DFT results

- lanthanum thallium sulfide (LaTlS₂) [R3m]: hybrid DFT (HSE06) atomic volume 29.7 Å3/atom
- Ba-Pd-Li compound Ba₂PdLi [R3m]: PET-OMat-S (machine-learned potential) atomic volume 40.5 Å3/atom
- Ir-Rh compound IrRh₂ [P3̄m1]: DFT-PBEsol atomic volume 13.7 Å3/atom
- Rh2Cu3 [I4/mmm]: DFT-PBEsol atomic volume 12.4 Å3/atom
- Al₄NP₃ [R3m]: DFT-PBEsol atomic volume 17.8 Å3/atom
- PtNi7 [Fm-3m]: hybrid DFT (HSE06) (remark: doubtful) atomic volume 11.9 Å3/atom
- iron cobalt silicide (Fe₂CoSi) [I4̄m2]: DFT (r2SCAN) atomic volume 10.8 Å3/atom
- ordered ZnS₀.₂Te₀.₈ [I4̄]: Stillinger-Weber (force field) atomic volume 26.5 Å3/atom
- tin(IV) oxide [I4̄]: DFT (r2SCAN) atomic volume 23.3 Å3/atom; vs measured: SnO2 (P42/mnm): volume = 11.97 Å³/atom (diffraction)
- magnesium yttrium zirconium nitride (MgY₂ZrN₄) [I4̄2m]: hybrid DFT (HSE06) atomic volume 16.2 Å3/atom
- magnesium telluride [F4̄3m]: vdW-DF2 atomic volume 36.3 Å3/atom; vs measured: MgTe (P63mc): volume = 33.00 Å³/atom (diffraction)
- zinc-blende BeSe [F-43m], +0.8% biaxial strain in the (110) plane: PET-OMat-S (machine-learned potential) atomic volume 17.6 Å3/atom
- Fr2LuInI6 [Fm-3m]: DFT-PBEsol atomic volume 47.2 Å3/atom
- cadmium tin fluoride (CdSnF₆) [Fm3̄m], at 16 GPa: WC atomic volume 16.1 Å3/atom; vs measured: CdSnF6 (R-3) at ambient pressure: volume = 15.06 Å³/atom (diffraction)
- AsN₂STi₄ [P6̄m2]: MACE-MPA-0 (machine-learned potential) atomic volume 12.5 Å3/atom
- TaNbMn2 [P4/mmm]: BEEF-vdW atomic volume 14.4 Å3/atom
- Nb2CuCS2 [P3m1]: DFT (r2SCAN) atomic volume 14.7 Å3/atom
- Hg2Ag3 [C2/m]: hybrid DFT (HSE06) atomic volume 19.3 Å3/atom
- C₂Mo₃N₃Ta₂ [P6̄m2]: hybrid DFT (HSE06) atomic volume 10.4 Å3/atom
- rock salt lithium fluoride, (110) biaxial strain, ε = -1.6%: PET-OMat-S (machine-learned potential) atomic volume 8.2 Å3/atom; vs measured: unstrained LiF (Fm-3m): volume = 8.17 Å³/atom (diffraction)
- TaNbAsP [Pmm2], -2% biaxial strain in the (001) plane: SevenNet-l3i5 (machine-learned potential) atomic volume 16.7 Å3/atom
- C₂CaCdN₄ [R3̄m], superlattice with 2/2 periodicity: DFT-PBEsol atomic volume 13.7 Å3/atom
- francium potassium bromide (FrKBr₂) [R3̄m]: DFT-PBEsol atomic volume 41.8 Å3/atom
- Al₂As₂GaP [Imm2]: PET-MAD-S 1.6 (machine-learned potential) atomic volume 22.0 Å3/atom